tristrontium dibismuthide (Sr₃Bi₂) in R3̄, rhombohedral by r2SCAN meta-GGA -> cell length a 9.934 angstrom, lattice parameter c 21.31 angstrom, ρ 5.588 g cm⁻³, mean nearest-neighbor separation 3.360 angstrom, shortest distance between bismuth and a neighbouring atom 3.314 angstrom
hexagonal LiO in P63/mmc, started as P63/mmc by r2SCAN meta-GGA -> cell length a 3.105 angstrom, lattice parameter c 7.580 angstrom, ρ 2.408 g cm⁻³, mean nearest-neighbor separation 1.786 angstrom, shortest distance between lithium and a neighbouring atom 1.951 angstrom; vs measured: a = 3.183, c = 7.726 Å (diffraction), density = 2.31 g/cm³ (hexagonal, 298 K)